We ran r2SCAN meta-GGA on Zr2TiGeO8 [Cmm2] and found that its computed width of the largest electronic gap close to E_F is 2.612 eV and its computed E_gap (HOMO-LUMO) is 2.612 eV.
When neutral antisite Se on the Te sublattice (site 1 of 3) in Pb6SSe2Te3 [P3m1] (36-atom cell) is calculated with HSE06 hybrid DFT (remark: doubtful: the cells may differ in a second way, such as a distortion that only some of them made, so their differences needn't come from the stated change), the computed width of the largest electronic gap close to E_F is 0.970 eV and the computed E_gap (HOMO-LUMO) is 0.970 eV.
When a neutral Cl vacancy in Cs2PtCl4 [P4/mmm] (28-atom cell) is calculated with HSE06 hybrid DFT, the computed width of the largest electronic gap close to E_F is 2.404 eV, the computed E_gap (HOMO-LUMO) is 2.404 eV, the total magnetic moment per cell is 1 Bohr magnetons and the highest spin magnetic moment among all atomic sites is 0.560 Bohr magnetons.
When S-site P (site 3 of 4) in Cd4Zn3S4Se3 [R3m] (1 in 12) is calculated with GGA-PBEsol (remark: doubtful: it relaxed to a cell whose proportions differ from the given one's by over 8%), the computed width of the largest electronic gap close to E_F is 0.702 eV and the computed E_gap (HOMO-LUMO) is 0.000 eV.
We ran BLYP on Te-site Bi (next to 4 Ge and 2 Sn) in Sn3Ge3Se4Te2 [Cm] (1 in 6) (remark: doubtful: the k-points may have missed a band edge, or a crossing of bands) and found that its computed width of the largest electronic gap close to E_F is 0.323 eV.
We ran DD-r2SCANH on Br-site S in CsO3Br [R3m] (1 in 9) and found that its computed width of the largest electronic gap close to E_F is 5.711 eV, its computed E_gap (HOMO-LUMO) is 5.711 eV, its total magnetic moment per cell is 1 Bohr magnetons and its highest spin magnetic moment among all atomic sites is 0.147 Bohr magnetons.
When neutral antisite Hg on the Te sublattice (next to 3 Hg and 1 Zn) in ordered Mg0.25Hg0.5Zn0.25Te [R3m] (32-atom cell) is calculated with r2SCAN meta-GGA, the computed width of the largest electronic gap close to E_F is 0.209 eV and the computed E_gap (HOMO-LUMO) is 0.209 eV.
When CsBiSTe [R3m] is calculated with DFT-LDA, the computed width of the largest electronic gap close to E_F is 1.158 eV and the computed E_gap (HOMO-LUMO) is 1.158 eV.
We ran HSE06 hybrid DFT on Y3VO7 [C2221] and found that its computed width of the largest electronic gap close to E_F is 3.058 eV and its computed E_gap (HOMO-LUMO) is 3.058 eV.
We ran WC on Ba-site Pb in Ba2TiSnO6 [Fm-3m] (1 in 8) and found that its computed width of the largest electronic gap close to E_F is 2.946 eV and its computed E_gap (HOMO-LUMO) is 2.946 eV.
When YCuTe2 [P2/m] is calculated with mBEEF, the computed width of the largest electronic gap close to E_F is 0.605 eV and the computed E_gap (HOMO-LUMO) is 0.605 eV. In experiments on YCuTe2 (low-temperature trigonal, P-3m1), the band gap is 0.6 eV (ceramic).
When Hg-site Ag in ordered Mg0.5Hg0.5SiP2 [I-4] (1 in 5) is calculated with WC, the computed width of the largest electronic gap close to E_F is 1.158 eV and the computed E_gap (HOMO-LUMO) is 0.000 eV.
When Se-site I (3-fold site) in ScCuSe2 [P3m1] (1 in 18) is calculated with HSE06 hybrid DFT, the computed width of the largest electronic gap close to E_F is 1.745 eV and the computed E_gap (HOMO-LUMO) is 0.000 eV.
When Te-site Se (6-fold site) in BaAgBiTe3 [P21/m] (16.7% Se) is calculated with HSE06 hybrid DFT, the computed width of the largest electronic gap close to E_F is 1.559 eV and the computed E_gap (HOMO-LUMO) is 1.559 eV.
We ran HSE06 hybrid DFT on Ge-site Li in MgLa2GeO6 [R-3] (1 in 4) and found that its computed width of the largest electronic gap close to E_F is 4.403 eV, its total magnetic moment per cell is 3 Bohr magnetons, its highest spin magnetic moment among all atomic sites is 0.442 Bohr magnetons and its computed E_gap (HOMO-LUMO) is 1.033 eV.
We ran DD-r2SCANH on a neutral vacancy on the O sublattice in Ba2TlNbO6 [R-3] (30-atom cell) and found that its computed width of the largest electronic gap close to E_F is 3.532 eV and its computed E_gap (HOMO-LUMO) is 3.532 eV.
When S-site Br (site 2 of 6) in a sheet of ordered W0.8Mo0.2S1.2Te0.8 (1 in 18) is calculated with HSE06 hybrid DFT (remark: doubtful), the computed width of the largest electronic gap close to E_F is 1.024 eV, the total magnetic moment per cell is 1 Bohr magnetons and the highest spin magnetic moment among all atomic sites is 0.656 Bohr magnetons.
We ran GGA-PBEsol on SrTcO3 [C2/m] and found that its computed width of the largest electronic gap close to E_F is 0.351 eV and its computed E_gap (HOMO-LUMO) is 0.351 eV.
We ran RS-DDH on a neutral N vacancy (next to 3 Ga and 1 In) in InGa6AlN8 [F-43m] (32-atom cell) and found that its computed width of the largest electronic gap close to E_F is 1.958 eV and its computed E_gap (HOMO-LUMO) is 0.000 eV.
We ran GW (G₀W₀@r2SCAN) on As substituting for O in AgNCO [P21/m] (1 in 8) and found that its computed width of the largest electronic gap close to E_F is 0.985 eV and its computed E_gap (HOMO-LUMO) is 0.948 eV.
We ran DFT-LDA on KTe3O6F [R-3] and found that its computed width of the largest electronic gap close to E_F is 3.019 eV and its computed E_gap (HOMO-LUMO) is 3.019 eV.
When Be2H4BNO3F2 [R3] is calculated with BEEF-vdW, the computed width of the largest electronic gap close to E_F is 6.352 eV and the computed E_gap (HOMO-LUMO) is 6.352 eV. When Be2H4BNO3F2 (R32) is measured, the optical gap is 8.12 eV (UV absorption edge).
When vanadium-site Ge in scheelite-type YVO4 (1 in 4) is calculated with HSE06 hybrid DFT, the computed width of the largest electronic gap close to E_F is 3.880 eV, the computed E_gap (HOMO-LUMO) is 0.000 eV, the total magnetic moment per cell is 1 Bohr magnetons and the highest spin magnetic moment among all atomic sites is 0.184 Bohr magnetons. Experimentally, undoped YVO4 (I41/amd) has an optical gap of 4.0 eV (absorption edge, approximate).
When a neutral O vacancy (3-fold site) in CaSn2O5 [Cmcm] (48-atom cell) is calculated with AM05, the computed width of the largest electronic gap close to E_F is 1.119 eV and the computed E_gap (HOMO-LUMO) is 1.119 eV.
We ran GGA-PBEsol on Ge substituting for As (site 6 of 6) in Al7PAs6 [Cm] (1 in 18) and found that its computed width of the largest electronic gap close to E_F is 1.149 eV and its computed E_gap (HOMO-LUMO) is 0.000 eV.
We ran r2SCAN meta-GGA on neutral antisite Te on the Se sublattice in K3NbSe2Te2 [Fmm2] (32-atom cell) and found that its computed width of the largest electronic gap close to E_F is 1.488 eV and its computed E_gap (HOMO-LUMO) is 1.488 eV.
We ran HSE06 hybrid DFT on spinel CdIn2O4 and found that its computed width of the largest electronic gap close to E_F is 2.555 eV and its computed E_gap (HOMO-LUMO) is 2.555 eV.
When Rb2Ag2GeS4 [C2/c] is calculated with DD-RSH-CAM, the computed width of the largest electronic gap close to E_F is 4.053 eV and the computed E_gap (HOMO-LUMO) is 4.053 eV.
We ran GGA-PBEsol on Mg-site Sb in Mg2TeO5 [C2/c] (1 in 12) and found that its computed width of the largest electronic gap close to E_F is 0.873 eV and its computed E_gap (HOMO-LUMO) is 0.287 eV.
We ran RS-DDH on P-site As in HfP2S6 [Fdd2] (1 in 8) and found that its computed width of the largest electronic gap close to E_F is 3.582 eV and its computed E_gap (HOMO-LUMO) is 3.582 eV.
When Rb2HgC4N4 [I41/amd] is calculated with HSE06 hybrid DFT, the computed width of the largest electronic gap close to E_F is 7.370 eV and the computed E_gap (HOMO-LUMO) is 7.370 eV.
We ran DD-r2SCANH on a neutral vacancy on the Re sublattice in NiRe2O8 [P-3m1] (33-atom cell) and found that its computed width of the largest electronic gap close to E_F is 3.894 eV, its computed E_gap (HOMO-LUMO) is 3.894 eV, its total magnetic moment per cell is 7 Bohr magnetons and its highest spin magnetic moment among all atomic sites is 1.797 Bohr magnetons.